Simulation summary

Calculations on monoclinic Sr3CaHg8 (Cm) with PET-OMAD-S (machine-learned potential) yield an average volume per atom of 26.5 Å^3/atom.
Calculations on tetragonal CaGeTe2 (P4/mmm) with vdW-DF3-opt2 yield an electron effective mass of 0.10 m_0.
Calculations on monoclinic Y4GeO8 (C2/m) with HSE06 yield a computed minimum direct band gap of 4.717 eV.
Calculations on tetragonal CdIn2SnN4 (I-42m) with PET-OMat-S (machine-learned potential) yield a C44 of 75.65 GPa, a ν (Hill average) of 0.305, a polycrystalline longitudinal elastic wave velocity vl of 5.310 km/s, a transverse elastic wave velocity in the polycrystal of 2.813 km/s and a Debye temperature ΘD from the average sound velocity of 370.6 K.
With TM, we obtain for C15 ZrCo2 (-0.8% strain applied along the [001] axis) a density of electronic states g(E) within roughly 0.2 eV on either side of the Fermi level of 1.253 states/eV per atom, an energy difference ΔE with respect to the unstrained lattice of 0.593 meV per atom and an axial stress under uniaxial loading (tensile positive) of -1.772 GPa.
With WC, we obtain for rhombohedral perovskite lanthanum gallate (biaxially strained by +2.4% in the (0001) plane) an average volume per atom of 12.2 Å^3/atom. When unstrained LaGaO3 (R-3c) is measured, the volume is 11.91 Å³/atom (diffraction).
Calculations on tetragonal LaZn4 (I4/mmm) with r2SCAN yield a density of electronic states g(E) within roughly 0.2 eV on either side of the Fermi level of 0.311 states/eV per atom, an orientationally averaged unscreened plasma frequency of 4.921 eV, a Drude plasma frequency for light polarized in the basal plane of 4.519 eV, a c-axis unscreened plasma energy of 5.641 eV, a direction-averaged ρλ of 16.56 10⁻¹⁶ Ω m² and a ρλ figure of merit for basal-plane transport of 19.68 10⁻¹⁶ Ω m².
Calculations on orthorhombic InAlB2Sb4 (Pmm2) with HLE17 yield a computed VBM–CBM gap of 0.00 eV.
With r2SCAN, we obtain for trigonal SrRuTeO6 (P312) (under 20 GPa) (remark: without LO-TO splitting) an ω_max(Γ) of 757 cm⁻¹.
Calculations on rhombohedral Ba2CdTeO6 (R-3) (biaxially strained by +2.4% in the (0001) plane) with PBEsol yield an average volume per atom of 14.9 Å^3/atom.
With sX-LDA, we obtain for orthorhombic PbCdSn2Se4 (Pmmm) (under +3.38% shear between [100] and [010]) a computed VBM–CBM gap of 0.00 eV.
Calculations on La4Ga2Al (R-3m) with SevenNet-0 (machine-learned potential) yield an average volume per atom of 30.5 Å^3/atom.
Calculations on Au3In4 (R-3m) with MACE-MPA-0 (machine-learned potential) yield a modulus of rigidity (Hill average) of 6.65 GPa, an E_VRH of 18.96 GPa, a C11 of 71.82 GPa, a C12 of 49.13 GPa, a C13 of 41.93 GPa and a C33 of 37.41 GPa.
With r2SCAN+rVV10, we obtain for tetragonal HfZr2PbO8 (I-42m) (under 7.5 GPa) an average volume per atom of 11.2 Å^3/atom.
With HSE06, we obtain for PdCuZnAl (P4mm) (remark: doubtful: it includes the strain energy of another functional's geometry) a formation energy from the elements of -0.55 eV/atom.
Calculations on cubic Rb2PbZnF6 (Fm-3m) with PET-MAD-S 1.6+D3(BJ) (machine-learned potential) yield a bulk modulus of 61 GPa.